DFT results

Compound  Space group  System  experiment  Theory  Result
orthorhombic Ca3Mg2In2  Immm  (010) facet, 10.0 Å thin film  -  PBEsol  γ_surf 0.83 J/m²
UB2  P6/mmm  neutral C interstitial, 36-atom cell, U-rich  -  MACE-MPA-0 (machine-learned potential)  energy of formation 3.02 eV
rhombohedral BFO  R-3  -  BiFeO3 (R3c): ordered moment 3.9 μB (for Fe, give or take 0.2, including the spin that spreads onto neighbouring oxygen, at 5 K, by inelastic neutron scattering, on a single crystal)  HSE06  calculated largest energy gap near the Fermi level 3.033 eV; calculated energy gap between occupied and unoccupied states 3.033 eV; maximum site-projected spin moment 4.206 μB
trigonal NiAuIn2  P-3m1  (11-20) facet, 8.3 Å thin film  -  r²SCAN  WF 4.28 eV